compound & symmetry & case & method & remark & calculated bandgap [eV] & measured \\
\hline
SrCdZn2Si2 & P-3m1, no. 164 & - & DFT-LDA & - & 0.00 & - \\
AuMgBi & P3m1, no. 156 & - & WC & - & 0.00 & - \\
BaSeI & Immm, no. 71 & with the lattice vectors of BaTeI & HSE06 hybrid DFT & - & 3.05 & - \\
TiTa2V3N6 & P3m1, no. 156 & with the lattice vectors of TiTa2Nb3N6 & WC & - & 0.00 & - \\
ZnTiN2 & I-42d & +3.38% shear strain between [001] and [100] & HSE06 hybrid DFT & - & 2.74 & - \\
Ga4PAsSb2 & R3m, no. 160 & - & HISS & doubtful & 0.42 & - \\
AgCNS & C2/c, no. 15 & - & BLYP & - & 2.37 & AgCNS (C2/c): band gap = 3.4 eV (powder, nanostructure, diffuse reflectance) \\
CaMg2As2 & P-3m1, no. 164 & - & HSE06 hybrid DFT & - & 1.86 & - \\
NaLiBe2Sb2 & P-3m1, no. 164 & - & HSE06 hybrid DFT & - & 1.39 & - \\
ScGaAl2N4 & Pmm2 & +4.5% biaxial strain in the (001) plane & DFT-LDA & - & 2.47 & - \\
Cd2Be3STe4 & R3m, no. 160 & - & DFT (PBEsol) & - & 0.53 & - \\
BaBi2ZrO6 & R-3, no. 148 & under 1.5 GPa & r2SCAN meta-GGA & - & 3.04 & - \\
Au3InSnBi & R3, no. 146 & +3.6% [11-20]/[1-100] shear strain & HSE06 hybrid DFT & - & 0.00 & - \\
Hf2Se3Te & Cm, no. 8 & under 2 GPa & rVV10 & - & 0.00 & - \\
Ca4Fe & Pm-3m, no. 221 & - & HISS & - & 0.00 & - \\
BaCu2HfS4 & I222, no. 23 & -1.2% [100] uniaxial strain & GW (G₀W₀@r2SCAN) & - & 2.16 & - \\
CsSe & P-6m2 & - & MN15-L & - & 0.91 & - \\
LiNbO3-type MgTiO3 & - & - & DD-r2SCANH & - & 5.84 & MgTiO3 (R-3): band gap = 3.7 eV (298 K) \\
Hg3NI3 & Pm & - & HSE06 hybrid DFT & - & 0.73 & - \\
TiSi3O8 & C2/m & - & LAK & - & 2.34 & - \\
HfW & Fd-3m, no. 227 & - & HISS & - & 0.00 & - \\
Mg4SSe3 & Pm-3m & +1.6% uniaxial strain along [110], other dimensions held & DFT-LDA & - & 1.65 & - \\
LiMgN3O6 & R3m, no. 160 & - & TASK & - & 3.00 & - \\
In4PAs2Sb & P-42m, no. 111 & - & HSE06 hybrid DFT & - & 0.29 & - \\
BaSrTe2 & P4/mmm, no. 123 & under 1 GPa & B3PW91 & - & 2.73 & - \\
BaNiGa & P63/mmc, no. 194 & - & HSE06 hybrid DFT & - & 0.00 & - \\
TiRh7 & Fm-3m, no. 225 & +3% biaxial (001) strain at constant perpendicular cell length & WC & - & 0.00 & - \\
α-V2O5 & Pmmn & - & DFT (PBEsol) & doubtful: two programs disagree under PBEsol & 1.82 & optical gap = 2.47 eV (orthorhombic alpha-V2O5, powder, UV-Vis absorption) \\
ScBi2S4Br & C2/m, no. 12 & - & DD-PBE0+SOC & - & 2.04 & - \\
BaSrCa2P2O & I4mm & - & r2SCAN meta-GGA & - & 1.14 & - \\
LiTiNO & P-6m2 & on the lattice of LiZrNO & DD-RSH-CAM & - & 1.74 & - \\
NaAlAsH & P63mc, no. 186 & under 6 GPa & DFT-LDA & - & 1.70 & - \\